monoclinic Al₂InPAs₂ (0 1 0) surface (#8), t_film = 6.1 Å | PBEsol | E_vac − E_CBM 4.94 eV
α-Si₃N₄, carbon substituting for nitrogen (CN) (site 4 of 4), 1 out of 16 | PBEsol | calculated largest Eg near the Fermi energy 3.143 eV | calculated E_gap (HOMO-LUMO) 1.020 eV [experiment: undoped Si3N4 (P31c): optical gap 5.6 eV (powder, diffuse reflectance edge)]
chalcopyrite ZnGeP₂, neutral zinc-on-germanium antisite (ZnGe), pure-element reservoirs, 32-atom supercell | PET-OMat-S+D3(BJ) (machine-learned potential) | energy of formation 1.05 eV
monoclinic SnGe₇C₄ (#8), antimony substituting for germanium (SbGe) (site 1 of 7), 1 out of 21 | r2SCAN+D3(BJ) | DOS within ~0.4 eV of EF 0.090 states/eV per atom
monoclinic Rh₃Te₄ (rhodium telluride) (#12), (0 0 1) facet, t_film = 11.8 Å | PBEsol | DOS within ~0.2 eV of EF 0.671 states/eV per atom
gamma-GaSe (#160), two-dimensional crystal, layer count 2 | PBE+D3 | E_vac − E_CBM 3.88 eV [experiment: GaSe (phase not stated): electron affinity 3.35 eV]
zinc-blende ZnSe (1 1 0) surface (#216), t_film = 18.3 Å | HSE06@PBE | E_vac − E_CBM 3.92 eV [experiment: electron affinity 4.12 eV ((110) face, photoemission ionisation energy minus band gap)]
rhombohedral BiSbSTe₂ (#160) | PBEsol+D3(BJ) | calculated band gap 0.38 eV